Calculated properties

Cu3Pt2Ir (space group Pmmm) was studied in HSE12s (remark: without LO-TO splitting), where its highest zone-center phonon equals 209 cm⁻¹.
RuLiCs2C6N6 (space group Fm-3m) was studied in MACE-MPA-0 (machine-learned potential) (remark: without LO-TO splitting), where its highest zone-center phonon equals 2156 cm⁻¹.
Within AM05, silver(II) sulfate (AgSO4) (space group I-4) (remark: without LO-TO splitting) is found to have a highest zone-center phonon of 982 cm⁻¹. As measured, AgSO4 (beta, monoclinic CuSO4-related, P21/c) has a highest zone-centre phonon of 1184 cm⁻¹ (powder, Raman spectroscopy).
Within PET-OMat-S+D3(BJ) (machine-learned potential), InAgSe2 (space group P-421m) (remark: without LO-TO splitting) is found to have a highest zone-center phonon of 187 cm⁻¹. In the lab, InAgSe2 (I-42d) shows a highest zone-centre phonon of 219 cm⁻¹ (single crystal, polarised far-infrared reflectivity at room temperature).
Cu3AgPt2 (space group P4/mmm) was studied in EAM (force field) (remark: without LO-TO splitting), where its highest zone-center phonon equals 233 cm⁻¹.
Within SevenNet-0 (machine-learned potential), ZrMn6GaGe5 (space group P-6m2) (remark: without LO-TO splitting) is found to have a highest zone-center phonon of 242 cm⁻¹.
Within PBEsol, Os2LaGe2 (space group I4/mmm) (remark: without LO-TO splitting) is found to have a highest zone-center phonon of 265 cm⁻¹.
Ni2FeMg5O8 (space group P4/mmm) was studied in MACE-MPA-0 (machine-learned potential) (remark: not the ground state; without LO-TO splitting), where its highest zone-center phonon equals 454 cm⁻¹.
C20H10N2 (space group P-1) (under an applied pressure of 4.5 GPa) was studied in r2SCAN+D3(BJ) (remark: without LO-TO splitting), where its highest zone-center phonon equals 3273 cm⁻¹.
In2CdGeAs4 (space group I-42m) was studied in MACE-MPA-0 (machine-learned potential) (remark: without LO-TO splitting), where its highest zone-center phonon equals 227 cm⁻¹.
Within PET-OMat-S (machine-learned potential), PbMn16Ge (space group C2/m) (remark: without LO-TO splitting) is found to have a highest zone-center phonon of 314 cm⁻¹.
Al4Ni2PtCo (space group I4mm) was studied in HSE06 (remark: without LO-TO splitting), where its highest zone-center phonon equals 374 cm⁻¹.
Within MACE-MPA-0 (machine-learned potential), K2SrSb2O7 (space group I4/mmm) (remark: without LO-TO splitting) is found to have a highest zone-center phonon of 694 cm⁻¹.
PdNi2Zn (space group P4/mmm) was studied in PBEsol (remark: without LO-TO splitting), where its highest zone-center phonon equals 261 cm⁻¹.
GaTlSSe (space group P3m1) was studied in LDA (remark: without LO-TO splitting), where its highest zone-center phonon equals 286 cm⁻¹.
Within SevenNet-l3i5 (machine-learned potential), Sn4Ru3 (space group R-3m) (remark: without LO-TO splitting) is found to have a highest zone-center phonon of 150 cm⁻¹.
Mn3Pd4 (space group C2/m) was studied in PBEsol (remark: not the ground state; without LO-TO splitting), where its highest zone-center phonon equals 248 cm⁻¹.
InLi2NaF6 (space group R3) was studied in SevenNet-0 (machine-learned potential) (remark: without LO-TO splitting), where its highest zone-center phonon equals 452 cm⁻¹.
Within PET-OMAD-S (machine-learned potential), Mg3SeTe2 (space group P-3m1) (remark: without LO-TO splitting) is found to have a highest zone-center phonon of 277 cm⁻¹.
Within PET-MAD-S 1.6 (machine-learned potential), GaRuMg (space group Amm2) (remark: without LO-TO splitting) is found to have a highest zone-center phonon of 358 cm⁻¹.
Within rev-vdW-DF2, TeAsBr (space group P3m1) (remark: without LO-TO splitting) is found to have a highest zone-center phonon of 227 cm⁻¹.
Within PBEsol, ZrCoNiCu (space group Pmmm) (remark: without LO-TO splitting) is found to have a highest zone-center phonon of 254 cm⁻¹.
Within PBEsol, CsMg4SbAs2 (space group P4/mmm) (remark: without LO-TO splitting) is found to have a highest zone-center phonon of 288 cm⁻¹.
Within PBEsol, HgZn2S2Se (space group P3m1) (remark: without LO-TO splitting) is found to have a highest zone-center phonon of 313 cm⁻¹.
Zn5Se4Te (space group I4/mmm) was studied in PBEsol (remark: without LO-TO splitting), where its highest zone-center phonon equals 179 cm⁻¹.
Within PET-OMat-S (machine-learned potential), AgNiBa6 (space group P-31c) (remark: without LO-TO splitting) is found to have a highest zone-center phonon of 107 cm⁻¹.
Within LDA, CuV3N (space group Pm-3m) (remark: without LO-TO splitting) is found to have a highest zone-center phonon of 802 cm⁻¹.
Ga2Ni2ScSr (space group P-3m1) was studied in SevenNet-l3i5 (machine-learned potential) (remark: without LO-TO splitting), where its highest zone-center phonon equals 220 cm⁻¹.
Within PET-OMat-S (machine-learned potential), NiHfSi3 (space group Cmmm) (remark: without LO-TO splitting) is found to have a highest zone-center phonon of 517 cm⁻¹.
AgAuF6 (space group P312) was studied in SevenNet-0 (machine-learned potential) (remark: without LO-TO splitting), where its highest zone-center phonon equals 470 cm⁻¹.
Within PET-MAD-S 1.6 (machine-learned potential), TaVW2 (space group Fm-3m) (remark: without LO-TO splitting) is found to have a highest zone-center phonon of 222 cm⁻¹.
ZrSi6C3Ge4 (space group Cm) was studied in SevenNet-0 (machine-learned potential) (remark: doubtful: it relaxed to a cell whose proportions differ from the given one's by over 8%; without LO-TO splitting), where its highest zone-center phonon equals 708 cm⁻¹.